## InCuSi2O6 (R3), +1% biaxial strain in the (0001) plane, other dimensions held
GW (G0W0@r2SCAN) results
theoretical direct band gap: 2.214 eV

## PdGe2 (Cmce)
PET-OMat-S (machine-learned potential) results
V/N: 17.9 Å3/atom

## Nb2CSe2 (R-3m), started as R-3m
r2SCAN+D3(BJ) results
formation energy from the elements: -0.93 eV per atom

## FeCaOSe (P21)
DFT (PBEsol) results
maximum local spin moment: 3.045 Bohr magnetons
observed: FeCaOSe (Cmc21): ordered moment = 3.52 μB (for Fe, 5 K, powder neutron diffraction)

## TiSc4AsTe2 (P2/m)
DFT (r2SCAN) results
remark: not the ground state
density: 4.814 g/cm3
mean nearest-neighbour distance: 2.793 Å
a: 6.681 Å
unit-cell parameter b: 3.858 Å
lattice parameter c: 7.783 Å
β (conventional cell): 106.4 deg

## RuHfSi (P-62m)
PET-MAD-S 1.6 (machine-learned potential) results
V/N: 15.5 Å3/atom

## Pt3Fe8Mn (P2/m)
DFT (r2SCAN) results
remark: not the ground state; doubtful: it relaxed to a cell whose proportions differ from the given one's by over 8%
electronic DOS in a window of about ±0.4 eV centered on the Fermi energy: 0.621 states/eV per atom
DOS spin polarization near EF: -58.27 %
G_VRH: 50.11 GPa
polycrystalline Young's modulus (Hill): 137.3 GPa
maximum local spin moment: 3.806 Bohr magnetons
Poisson's ratio (Voigt–Reuss–Hill average): 0.370

## mercuric molybdate (C2/c), on the lattice of MnMoO4
rVV10 results
K0: 136 GPa

## NiK4P2 (R-3m)
PET-OMat-S (machine-learned potential) results
remark: not the ground state
K0: 18 GPa

## CdSrF4 (I41/a), on the lattice of SrZnF4
DFT (PBEsol) results
mean nearest-neighbour distance: 2.256 Å
average Cd-site bond length (4 nearest neighbors): 2.220 Å

## NaC (I41/acd)
PET-OMat-S (machine-learned potential) results
V/N: 18.2 Å3/atom
observed: volume = 18.01 Å³/atom (diffraction)

## FeMnRb2C6N6 (Fm-3m)
DFT (PBEsol) results
electronic DOS in a window of about ±0.4 eV centered on the Fermi energy: 0.265 states/eV per atom
DOS spin polarization near EF: -91.11 %
G_VRH: 27.71 GPa
polycrystalline Young's modulus (Hill): 75.43 GPa
elastic tensor component C11: 244.1 GPa
elastic tensor component C12: 13.76 GPa